Calculated properties

HSE gives Lu2S2Te (P-3m1) a calculated direct band gap of 3.040 eV.

M06-SX gives orthorhombic Ca3ScNSb2 (#71) a calculated direct band gap of 0.928 eV.

r²SCAN predicts that tetragonal Al5PSb4 (#82) (at 1.5 GPa) has a calculated direct band gap of 1.820 eV.

vdW-DF-cx gives Ti3PtS8 (R-3m) (at 4.5 GPa) (remark: doubtful: the gap is so narrow that the bands may be crossed or inverted) a calculated direct band gap of 0.121 eV.

r²SCAN-L predicts that trigonal Li2TiCl6 (#162) has a calculated direct band gap of 2.390 eV.

r²SCAN50 predicts that monoclinic Ba2SnSe2S2 (#11) has a calculated direct band gap of 5.286 eV.

HSE predicts that tetragonal Sn2TiO4 (#135) has a calculated direct band gap of 2.020 eV. Measurements on it find a band gap of 1.5 eV (powder, surface photovoltage spectroscopy).

PBEsol+SOC gives hexagonal Li3Sb (P63/mmc) (+3.6% biaxial strain in the (0001) plane) a calculated direct band gap of 1.519 eV. As measured, Li3Sb (Fm-3m) has a smallest direct gap of 3.1 eV (film, optical).

GGA-PBEsol gives trigonal LaScAl2O6 (#164) ([11-20] axis strained uniaxially by +1.5%) a calculated direct band gap of 3.907 eV.

HSE predicts that Al7P6Sb (Cm) (at 0.5 GPa) has a calculated direct band gap of 1.189 eV.

SCC-DFTB+LJ (tight binding) gives triclinic C16H8N2 (#2) (at 3 GPa) a calculated direct band gap of 1.953 eV.

HSE06+D3 predicts that rhombohedral carbon dioxide (#167) (at 2 GPa) has a calculated direct band gap of 8.667 eV.

SCAN0 predicts that monoclinic Ba3MoO6 (#12) (+2.25% shear deformation between [100] and [010]) has a calculated direct band gap of 4.777 eV.

HSEsol predicts that rhombohedral LiCa2AgCl6 (#146) (at 2 GPa) has a calculated direct band gap of 5.226 eV and a median optical transition energy E_med of 10.71 eV.

HSE predicts that hexagonal BaSc2Al2O7 (#176) (at 4.5 GPa) has a calculated direct band gap of 6.530 eV, an arithmetic mean of the Voigt and Reuss shear moduli of 73.21 GPa, an isotropic Young's modulus in the Voigt–Reuss–Hill (VRH) scheme of 190.7 GPa, an elastic stiffness c11 of 260.3 GPa, an elastic stiffness c12 of 125.8 GPa and an elastic stiffness c13 of 94.58 GPa.

DFT-LDA predicts that ReO3-type tungstia (+1.5% shear deformation between [110] and [001]) has a calculated direct band gap of 1.575 eV. In the lab, unstrained WO3 (P21/c) shows a smallest direct gap of 3.5 eV (direct optical gap, photoelectrochemical).